Computed values

compound & symmetry & system & theory & remark & result & measured \\
\hline
hexagonal Ni2PTe2 & P63/mmc, hexagonal & - & r2SCAN+D3(BJ) & - & a 3.581 Å; length of lattice vector c 17.34 Å; density 6.957 g/cm^3; mean nearest-neighbour (NN) spacing 2.424 Å; mean layer spacing 8.671 Å & - \\
cubic AgBaPdSr(110) slab & F-43m, cubic & 16.2-Å-thick slab & r2SCAN & - & electronic density of states near the Fermi level (within about 0.2 eV) 0.660 states/eV per atom & - \\
AlB2-type thorium disilicide & - & neutral Si monovacancy (V_{Si}), simulation box of 24 atoms & r2SCAN & - & mean radial displacement of the defect's first coordination shell (positive outward) -0.083 Å; largest displacement of a host atom 0.083 Å & - \\
monoclinic Ba2HIO(100) slab & C2/m, monoclinic & 18.2-Å-thick slab & HISS & - & valence band maximum below the vacuum level 5.64 eV & - \\
monoclinic AsCs2Ga2OP & Cm, monoclinic & - & PBEsol & - & G_Hill 21.36 GPa; Young's modulus (Voigt–Reuss–Hill average) 52.38 GPa; maximum zone-centre phonon frequency ω_max of the modelled cell 618.5 cm^-1; ΔH_mix relative to Cs2Ga2As2O (C2/m) and Cs2Ga2P2O (C2/m) 3.235 meV/atom; VRH Poisson's ratio 0.226; longitudinal sound velocity vl (polycrystalline) 3.482 km s⁻¹ & - \\
rhombohedral titanium monoaluminide & R-3m, rhombohedral & - & HISS & - & theoretical electronic band gap 0.00 eV & TiAl (P4/mmm): band gap = 0 eV (metallic, no gap) \\
GaAl2N3 & C2/m & C substituting for N (site 1 of 4), 1 in 18 & r2SCAN+D3(BJ)-ATM & doubtful: it includes the strain energy of another functional's geometry & energy of substitution 4.39 eV & - \\
monoclinic BaS3Se3Ta2 & Cm, monoclinic & - & HSE06 & - & density 5.422 g/cm^3; mean nearest-neighbour (NN) spacing 2.460 Å; a 11.91 Å; b-axis length 4.724 Å; length of lattice vector c 9.578 Å; β (conventional cell) 108.8 ° & - \\
rhombohedral Cs4CuRbSb2 & R-3m, rhombohedral & - & PBEsol+D3 & - & theoretical electronic band gap 0.52 eV & - \\
CaCoNiSi2 & I-4m2 & (100) surface, 5.8 Å film & rMS-RPBEl & - & electronic density of states near the Fermi level (within about 0.2 eV) 0.588 states/eV per atom & - \\
Ti4GaC3 & P63/mmc & N substituting for C (site 2 of 2), 5.56% N & vdW-DF2 & - & electronic density of states near the Fermi level (within about 0.4 eV) 0.292 states/eV per atom & - \\
Ba2FeO6W double perovskite & Fm-3m, cubic & Ga-for-Fe substitution (Ga_{Fe}), substituted fraction x = 1/4 & r2SCAN & - & electronic density of states near the Fermi level (within about 0.4 eV) 0.134 states/eV per atom; electron spin polarization in an energy window around EF -98.08 %; net μ_spin per cell 11 μ_B; largest local magnetic moment (spin contribution) 3.688 μ_B & - \\
rhombohedral ruthenium metal & R-3m, rhombohedral & neutral single vacancy (V_{Ru}) (site 1 of 2), simulation box of 36 atoms & r2SCAN+D3(BJ)-ATM+SOC & - & electronic density of states near the Fermi level (within about 0.4 eV) 0.861 states/eV per atom & - \\
Nb2WSi2 & P4/mbm & - & rVV10 & - & theoretical electronic band gap 0.00 eV & - \\
Pt2Ag3 & I4/mmm & - & SevenNet-0 (machine-learned potential) & - & incompressibility 138 GPa & - \\
orthorhombic AlGaIn2P4 & Amm2, orthorhombic & Si-for-P substitution (Si_{P}) (next to 2 Ga and 2 In), substituted fraction x = 1/24 & r2SCAN+D4 & - & energy of substitution 2.04 eV & - \\
Ca4Ru4BC3 & I4mm & - & r2SCAN & - & electronic density of states near the Fermi level (within about 0.4 eV) 0.484 states/eV per atom; G_Hill 38.82 GPa; Young's modulus (Voigt–Reuss–Hill average) 95.82 GPa; ΔH_mix relative to CaRuB (P4/nmm) and CaRuC (P4/nmm) -10.56 meV/atom; longitudinal sound velocity vl (polycrystalline) 5.050 km s⁻¹; speed of sound (shear waves, polycrystal) 2.975 km s⁻¹ & - \\
trigonal CMo4N4Ta & P3m1, trigonal & neutral N monovacancy (V_{N}) (site 3 of 4), simulation box of 40 atoms & HSE06 & - & electronic density of states near the Fermi level (within about 0.4 eV) 0.287 states/eV per atom & - \\
tetragonal Ag2Bi2O2SSe & P4mm, tetragonal & Sn-for-Bi substitution (Sn_{Bi}) (site 2 of 2), substituted fraction x = 1/8 & HSE06+D3(BJ) & doubtful: it includes the strain energy of another functional's geometry & energy of substitution 0.55 eV & - \\
Pt3B2 & R-3c & C substituting for B, 1 in 16 & r2SCAN+rVV10+SOC & - & energy of substitution 3.03 eV & - \\
triclinic BaHSb & P1, triclinic & - & PBEsol & - & cell volume per atom 27.5 Å3/atom & - \\
trigonal AsIn4P3 & P3m1, trigonal & - & PET-MAD-S 1.6 (machine-learned potential) & - & G_Hill 28.72 GPa; Young's modulus (Voigt–Reuss–Hill average) 74.77 GPa; elastic modulus C11 103.7 GPa; elastic modulus C12 47.79 GPa; elastic modulus C13 34.71 GPa; elastic modulus C33 124.6 GPa & - \\
hexagonal IrRh2Zn3Zr3(10-10) slab & P-62m, hexagonal & 18.8-Å-thick slab & PBEsol & - & electronic density of states near the Fermi level (within about 0.2 eV) 0.724 states/eV per atom & - \\
OsOCl2 & Immm & N substituting for O, 1 in 9 & r2SCAN & doubtful: it includes the strain energy of another functional's geometry & energy of substitution 1.81 eV & - \\
monoclinic Ag2CdS3SeSn & Cm, monoclinic & - & SG4 & doubtful & theoretical largest gap near EF 0.246 eV & - \\
orthorhombic Co3Mn2Ta(010) slab & Cmmm, orthorhombic & 6.2-Å-thick slab & PBEsol & - & mean nearest-neighbour (NN) spacing 2.424 Å; slab thickness d between the centres of the outermost atoms 4.119 Å; min. internuclear distance 2.334 Å & - \\
TbNi2Ge2 & I4/mmm & (100) surface, 4.0 Å film & HSE03 & - & electronic density of states near the Fermi level (within about 0.2 eV) 0.516 states/eV per atom; electron spin polarization in an energy window around EF -6.47 %; largest local magnetic moment (spin contribution) 6.033 μ_B & - \\
Cu3Au-type InNi3 & - & Ru-for-In substitution (Ru_{In}), 25% Ru doping & PBEsol+SOC & - & electronic density of states near the Fermi level (within about 0.4 eV) 1.186 states/eV per atom; net μ_spin per cell 2.683 μ_B; largest local magnetic moment (spin contribution) 0.738 μ_B; largest magnitude of the atomic orbital moment μL 0.014 μ_B & - \\
WRu2Pt & Cmcm & - & PBEsol & - & cell volume per atom 14.1 Å3/atom & - \\
trigonal Cu3Ga2Hf2Ni(11-20) slab & P3m1, trigonal & 10.3-Å-thick slab & r2SCAN+rVV10 & - & WF 4.73 eV & - \\
rhombohedral Ba2CoLa2O12Te2 & R-3, rhombohedral & - & PBEsol+DMFT & - & largest paramagnetic-state d-shell local moment at long times 2.846 μ_B; largest instantaneous d-electron local moment 2.877 μ_B & - \\
AgLa5Zn4 & - & (110) film, ~8 Å thick, outermost Ag replaced by Cu & r2SCAN & - & theoretical electronic band gap 0.00 eV & - \\